Computed values

monoclinic VCu2TeS3 (space group Cm), +1.5% biaxial strain in the (001) plane
functional: HSE06+D3(BJ)
electronic DOS in a window of about ±0.2 eV centered on the Fermi energy: 0.339 states/eV per atom
strain energy: 2.688 meV/atom
mean biaxial stress (tension positive): 1.384 GPa

TiNiRu5 (space group P4/mmm)
functional: r²SCAN
remark: without LO-TO splitting
highest optical phonon frequency at Γ: 300 1/cm

rhombohedral Sn2NiBa (space group R-3m), on the lattice of BaPdSn2
functional: r²SCAN
electronic DOS in a window of about ±0.2 eV centered on the Fermi energy: 0.401 states/eV per atom
Fermi velocity averaged over the Fermi surface: 5.409 10⁵ m/s
direction-averaged Drude plasma frequency: 3.533 eV
ωp (basal plane): 3.954 eV
unscreened plasma frequency along c: 2.484 eV
direction-averaged ρλ: 24.09 10⁻¹⁶ Ω m²

monoclinic GaSCl (space group P21/m), on the lattice of AlSCl
functional: HSE06+D3
avg. NN distance rNN: 2.181 angstrom
mean bond length between the Ga site and its 4 nearest neighbours: 2.275 angstrom

trigonal Sn2TiS3Se3 (space group P3m1), on the lattice of ZrSn2S3Se3
functional: HSE06+D3(BJ)
calculated smallest direct gap: 1.164 eV

tetragonal CoRuZrSc (space group P4mm)
functional: PET-OMat-S (machine-learned potential)
K0: 139 GPa

orthorhombic Ge7C (space group Amm2), +1.6% biaxial strain in the (001) plane
functional: HSE06
electronic DOS in a window of about ±0.2 eV centered on the Fermi energy: 0.069 states/eV per atom
strain energy: 4.821 meV/atom
mean biaxial stress (tension positive): 2.291 GPa

trigonal Mn2SrSb2 (space group P-3m1), -1% biaxial strain in the (0001) plane
functional: HISS
remark: not the ground state; doubtful: it relaxed to a cell whose proportions differ from the given one's by over 8%
maximum site-projected spin moment: 4.733 μ_B
strain energy: 1.853 meV/atom
mean biaxial stress (tension positive): -1.028 GPa

monoclinic WZr3SSe7 (space group Pm)
functional: r2SCAN+rVV10
electronic DOS in a window of about ±0.4 eV centered on the Fermi energy: 0.360 states/eV per atom

PF3 (space group Ama2), at 2 GPa
functional: PBEsol+D3(BJ)
lowest optical phonon frequency at Γ (imaginary shown as negative): 92.98 1/cm

Cr2Te3Se (space group P21)
functional: PBEsol
net magnetic moment μ: 0.8 μB/atom

tetragonal GaRb2H5 (space group I4mm), on the lattice of Rb2AuH5
functional: PBEsol
remark: doubtful
⟨ε∞⟩: 3.015
n_avg (long-wavelength limit, mean over directions): 1.736

SrCu2Ga3 (space group P6/mmm), on the lattice of SrPd2Ga3
functional: vdW-DF3-opt1
electronic DOS in a window of about ±0.2 eV centered on the Fermi energy: 0.312 states/eV per atom

tetragonal ordered Hg0.5Zn0.5Te (space group I-42d), at 1.5 GPa
functional: N12
volume: 31 Å^3/atom

Si2GeSn (space group R-3m)
functional: PET-MAD-S 1.6 (machine-learned potential)
E_form: 0.1 eV per atom

VPtS2Se2 (space group P3m1)
functional: LDA (VWN)
electronic DOS in a window of about ±0.2 eV centered on the Fermi energy: 0.403 states/eV per atom
near-EF spin polarization: 64.82 %
maximum site-projected spin moment: 1.077 μ_B

Na2Ag2TiSe4 (space group C222)
functional: DD-r2SCANH+SOC
calculated smallest direct gap: 2.576 eV

rhombohedral MoGeO2 (space group R-3m), -1% uniaxial strain along [11-20]
functional: r²SCAN
remark: doubtful
electronic DOS in a window of about ±0.2 eV centered on the Fermi energy: 0.326 states/eV per atom

rhombohedral TlCaSeI (space group R3m)
functional: LDA
c13: 21.16 GPa
c33: 45.95 GPa
c44: 16.05 GPa
Voigt-Reuss-Hill Poisson ratio ν_VRH: 0.293

Rb2In4IClBr4 (space group Cmmm)
functional: PBEsol
harmonic mean of the directional hole effective masses: 0.427 m0
Γ-point frequency of the computational cell's topmost phonon branch: 138.6 1/cm

trigonal Al3Cu2Rh (space group P-3m1)
functional: rev-vdW-DF2
electronic DOS in a window of about ±0.2 eV centered on the Fermi energy: 0.236 states/eV per atom

trigonal Sc2O2S (space group P-3m1), -4.5% uniaxial strain along [0001]
functional: r²SCAN
volume: 13 Å^3/atom
experiment: unstrained Sc2O2S (P63/mmc): volume = 13.43 Å³/atom (diffraction)

rhombohedral Ga5InBAs7 (space group R3m), -3% uniaxial strain along [0001]
functional: HSE06
calculated energy gap: 0.2 eV

tetragonal Al4Fe5Si (space group P4/mmm), -1.5% biaxial strain in the (110) plane
functional: PBEsol
electronic DOS in a window of about ±0.2 eV centered on the Fermi energy: 0.997 states/eV per atom
near-EF spin polarization: -51.84 %
maximum site-projected spin moment: 0.737 μ_B
strain energy: 7.065 meV/atom
mean biaxial stress (tension positive): -6.904 GPa